Computed values

When GaAl3BP5 (R3m) is calculated with r2SCAN meta-GGA, the electron effective mass is 0.22 m₀.

When SnZrI6 (R-3) is calculated with HSEsol, the mean atomic volume is 39.0 A^3/atom.

When unstrained RuGe (B20 cubic, P213) is measured, the band gap is 0.15 eV (ceramic, electrical resistivity). When FeSi-type RuGe (+1.5% biaxial strain in the (111) plane) is calculated with MVS (remark: doubtful: the gap is so narrow that the bands may be crossed or inverted), the calculated lowest direct band-gap energy E_dir is 0.261 eV.

As measured, TaS2 (2H, P63/mmc) has a highest zone-centre phonon of 400 cm⁻¹ (Raman spectroscopy). When TaS2 (R-3m) is calculated with DFT-LDA (remark: without LO-TO splitting), the highest Γ-point phonon frequency is 384 cm^-1.

When Ta4Mo (R-3m) is calculated with r2SCAN meta-GGA, the lattice parameter a is 4.613 Å, the cell parameter along the c axis is 14.22 Å, the crystal density is 15.58 g/cm^3 and the nearest-neighbor distance averaged over all atoms is 2.779 Å.

When Sc3GeC (Pm-3m) is calculated with mBEEF, the mean atomic volume is 17.7 A^3/atom.

We ran HSE06 hybrid DFT on Sc2SnN3 (Immm) (remark: without LO-TO splitting) and found that its highest Γ-point phonon frequency is 534 cm^-1.

When HgHfCl6 (R-3) (+3% uniaxial strain along [0001]) is calculated with PET-OMat-S (machine-learned potential), the mean atomic volume is 27.3 A^3/atom.

When HfNi4Au (F-43m) is calculated with DFT (PBEsol), the Poisson's ratio from the Hill-averaged bulk and shear moduli is 0.298, the longitudinal sound velocity v_l (polycrystalline) is 5.124 km/s, the polycrystalline transverse sound velocity is 2.748 km/s and the Debye temperature (elastic) is 392.0 K.

In the lab, PtTe (R-3m) shows a highest zone-centre phonon of 185.1 cm⁻¹ (film, Raman). We ran r²SCAN+D3(BJ) on PtTe (R-3m) (-2.4% uniaxial strain along [1-100]) (remark: without LO-TO splitting) and found that its highest Γ-point phonon frequency is 181 cm^-1.

When HgPb3Se3Te (R3m) (at 4 GPa) is calculated with r2SCAN meta-GGA, the crystal density is 9.399 g/cm^3, the nearest-neighbor distance averaged over all atoms is 2.822 Å, the minimum distance from Pb to its nearest neighbors is 2.992 Å, the maximum first-shell Pb–neighbour separation r_max is 3.372 Å and the relative change in volume ΔV/V_0 is -19.01 %.

We ran HSE06 hybrid DFT on MgSnO3 (P21/m) (-2.4% uniaxial strain along [010], other dimensions held) and found that its calculated lowest direct band-gap energy E_dir is 4.364 eV, its strain-induced change in total energy is 6.515 meV per atom and its longitudinal stress in uniaxial tension (+) or compression (−) is -6.815 GPa.

We ran LDA (VWN) on ScCuSe2 (R-3m) and found that its calculated lowest direct band-gap energy E_dir is 1.394 eV.

When CaZrO3 (R-3c) is calculated with rigid-ion Morse (force field) (remark: without LO-TO splitting), the highest Γ-point phonon frequency is 928 cm^-1.

When NbCuAl (P63/mmc) is calculated with PBEsol+SOC, the average DOS within approximately ±0.2 eV of the Fermi level is 0.419 states/eV per atom.

When A15 Mo3Sn (Pm-3n) (-1% biaxial strain in the (001) plane) is calculated with HSE06 hybrid DFT, the mean atomic volume is 16.0 A^3/atom.

We ran WC on CaZnSi2N4 (I-4) and found that its calculated bandgap is 2.84 eV.

When Ba4Pd4TeSe3 (Imm2) is calculated with HSE06 hybrid DFT, the E_f is -1.49 eV per atom.

When SnO2 (Pbca) (+0.5% biaxial strain in the (001) plane) is calculated with CAM-B3LYP, the strain-induced change in total energy is 0.561 meV per atom and the average in-plane normal stress (+ tensile, − compressive) is 1.641 GPa.

We ran HSE06 hybrid DFT on Sn5Ge4Si (Imm2) and found that its mean atomic volume is 28.3 A^3/atom.

When LiYOSe (R3m) is calculated with DFT-LDA, the mean atomic volume is 16.1 A^3/atom.

We ran M11-L on Na2SiTeO6 (R3) and found that its electron effective mass is 0.50 m₀.

When Cs3Rb2CuSb2 (R-3m) (+3% shear strain between [0001] and [11-20]) is calculated with DFT (PBEsol), the calculated bandgap is 1.00 eV.

When Sr2IrO3 (Immm) is calculated with HSE06 hybrid DFT, the mean atomic volume is 15.1 A^3/atom.

When In3Al2P2Sb3 (R3m) is calculated with HISS, the calculated lowest direct band-gap energy E_dir is 0.401 eV.

We ran r2SCAN meta-GGA on AlTlSb2 (I-42d) and found that its crystal density is 5.963 g/cm^3, its nearest-neighbor distance averaged over all atoms is 2.731 Å, its lattice parameter a is 6.427 Å, its cell parameter along the c axis is 12.81 Å and its mean Sb-site bond distance (CN = 4) is 2.784 Å.

When Mo3P (Pm-3n) (on the lattice of V3P) is calculated with r2SCAN meta-GGA, the electron-phonon mass enhancement parameter λ is 0.568 and the electron mean free path λ (300 K) is 7.139 nm.

We ran r2SCAN meta-GGA on BaAg2GeSSe3 (P1) (+1% uniaxial strain along [100]) and found that its mean atomic volume is 26.4 A^3/atom.

We ran PBEsol+D3(BJ) on F (C2/m) (at 4.5 GPa) and found that its mean atomic volume is 11.0 A^3/atom.

As measured, unstrained MoB (I41/amd) has a volume of 10.23 Å³/atom (diffraction). We ran HSE06 hybrid DFT on CrB-type MoB (+1% biaxial strain in the (010) plane) and found that its mean atomic volume is 10.3 A^3/atom.

When Ni2Ru3 (R-3m) is calculated with TM (remark: doubtful: it includes the strain energy of another functional's geometry), the E_f is 0.18 eV per atom.

We ran r²SCANh on CdHgSSe (R3m) and found that its calculated lowest direct band-gap energy E_dir is 0.616 eV.